Computed values

Compound	Symmetry	System	Functional	Remark	Result	experiment
AlBiSc₂O₆	P-6m2	-	mBJ	-	hole eff. mass (directional harmonic avg.) 0.867 m₀	-
AlB2-type LuB2	P6/mmm	-1.5% biaxial strain in the (0001) plane, other dimensions held	DFT-r2SCAN	-	density of electronic states g(E) within roughly 0.2 eV on either side of the Fermi level 0.267 states/eV per atom; avg. Fermi velocity vF 7.267 10⁵ m/s; strain energy 8.824 meV/atom; avg. in-plane stress (+ = tension) -7.939 GPa	-
MnTiAsP	P3m1	-	DFT-PBE	-	net magnetization 0.74 Bohr magnetons per atom	-
rhombohedral FeBiO₃	-	under 4 GPa	DFT-r2SCAN	-	largest atomic spin magnetic moment 3.941 Bohr magnetons	FeBiO3 (perovskite, R3c) at ambient pressure: ordered moment = 3.7 μB (for Fe, neutron diffraction)
Zr₂SrBaO₆	R3m	-	revTPSS	-	mean atomic volume 14.7 A^3/atom	-
MnCd₄S₅	R3m	-1% equibiaxial strain in (0001)	LDA+U	-	net magnetization 0.50 Bohr magnetons per atom	-
In₃AlCd₂O₈	R-3m	+3.6% equibiaxial strain in (0001)	PET-MAD-S 1.6 (machine-learned potential)	-	strain energy 27.18 meV/atom; avg. in-plane stress (+ = tension) 8.968 GPa	-
Sn₄Ge₄Te₉S₃	P1	-3% [100] uniaxial strain	DFT (LDA)	doubtful: it includes the strain energy of another functional's geometry	strain energy -2.586 meV/atom	-
SnSr₂S₄	Ama2	+1.2% equibiaxial strain in (010)	MACE-MPA-0 (machine-learned potential)	-	strain energy 1.774 meV/atom; avg. in-plane stress (+ = tension) 0.840 GPa	-
ScTeCl	-	isolated sheet, biaxial strain ε∥ = +3%	DFT-PBE	-	computed electronic band gap 1.30 eV	-
BiTeCl	P6₃mc	-0.75% [0001] uniaxial strain	r2SCAN+D3(BJ)	-	lowest ω_opt(Γ) (< 0 if imaginary) 19.77 cm-1	-
cubic TiSrO₃	-	+1% equibiaxial strain in (110)	PET-OMat-S (machine-learned potential)	-	strain energy 2.599 meV/atom; avg. in-plane stress (+ = tension) 3.345 GPa	-
Cr4S3OBr4	-	sheet, +2% biaxial strain in its plane	DFT (LDA)	doubtful	ionization energy 5.79 eV	-
rock-salt NaBr	Fm-3m	-	DFT-HSE06	-	computed smallest valence-to-conduction band gap at the same k-point 5.265 eV	band gap = 7.1 eV
SnTeO₅	Amm2	-	PET-OMat-S (machine-learned potential)	-	Γ-point frequency of the computational cell's topmost phonon branch 853.0 cm-1	-
α-Ta₅Si₃	-	initial space group I4/mcm	DFT-r2SCAN	doubtful: it includes the strain energy of another functional's geometry	formation energy from the elements -0.66 eV atom⁻¹	formation enthalpy = -76 kcal/mol (298 K)
Li3Mn2GaO6	C2/m	-	DFT-r2SCAN	-	net magnetization 0.00 Bohr magnetons per atom	-
Rh₃PrC₂	P6/mmm	-	PET-OMat-S (machine-learned potential)	-	formation energy from the elements -0.01 eV atom⁻¹	-
3C-SiC	F-43m	-	DFT-r2SCAN	-	hole eff. mass (directional harmonic avg.) 0.477 m₀	hole mass = 0.45 m_e (3C)
Ir₃WO₈	C2/m	-	DFT-PBEsol	-	a-axis length 9.140 Å; lattice constant b 6.271 Å; unit-cell edge length c 4.516 Å; ρ 11.40 g/cc; mean NN distance 1.961 Å; lattice parameter β (conventional cell) 90.50 °	-
Ga₄TeSeS₂	-	isolated sheet, biaxial strain ε∥ = +4%	DFT-r2SCAN	-	average electron effective mass 0.20 m₀	-
InGaP2	P-4m2	on the lattice of InGaAs2	DFT-HSE06	-	computed smallest valence-to-conduction band gap at the same k-point 1.110 eV	unstrained Ga0.5In0.5P (alloy, F-43m): band gap = 1.9 eV (298 K, direct, random alloy (disordered Ga/In))
ordered Ge₀.₈Si₀.₂	Imma	-1.5% equibiaxial strain in (001)	DFT-PBEsol	-	a-axis length 3.919 Å; lattice constant b 3.921 Å; unit-cell edge length c 28.31 Å; ρ 4.865 g/cc; mean NN distance 2.411 Å; shortest bond length from Si to its first coordination sphere 2.365 Å	-
Bi₂Mo₃Zr₃	R32	-	DFT (LDA)	-	density of electronic states g(E) within roughly 0.2 eV on either side of the Fermi level 0.645 states/eV per atom	-
FeCoNi2	Pmma	-	PET-OMat-S (machine-learned potential)	without LO-TO splitting	highest-frequency Γ mode without LO–TO splitting 278 cm-1	-
rock-salt PbTe	-	under 2 GPa	DFT-PBEsol	-	melting point 1209 K	PbTe (altaite, Fm-3m) at ambient pressure: melting point = 917 °C
SnSi₆C₇	R3m	+1% equibiaxial strain in (0001)	SCAN	-	computed electronic band gap 1.10 eV	-
ordered Hf₀.₂₅Zr₀.₇₅O₂	P2	-	HSEsol	-	computed smallest valence-to-conduction band gap at the same k-point 5.882 eV	-
VWSe₂Te₂	-	isolated sheet, +1.5% uniaxial strain along the shortest lattice vector	r2SCAN+rVV10	-	density of electronic states g(E) within roughly 0.2 eV on either side of the Fermi level 0.478 states/eV per atom	-
TaWC	P3m1	-	DFT-r2SCAN	without LO-TO splitting	highest-frequency Γ mode without LO–TO splitting 661 cm-1	-
ordered MoSe₁.₅Te₀.₅	P3m1	-	HSE06@PBE	-	computed electronic band gap 0.82 eV	MoSe1.5Te0.5 (alloy, P63/mmc): optical gap = 1.42 eV (1 layer, photoluminescence peak)
ScBN₂	P3m1	cell parameters taken from AlBN₂	DFT-HSE06	-	computed smallest valence-to-conduction band gap at the same k-point 2.864 eV	-